Computed values

At the r²SCAN level, alpha-manganese selenide shows a volume per atom of 19.9 A^3/atom. When MnSe (Fm-3m) is measured, the volume is 20.66 Å³/atom (diffraction). According to r²SCAN, monoclinic Ba2Rb2O3 (C2/m, No. 12) has a volume per atom of 25.9 A^3/atom.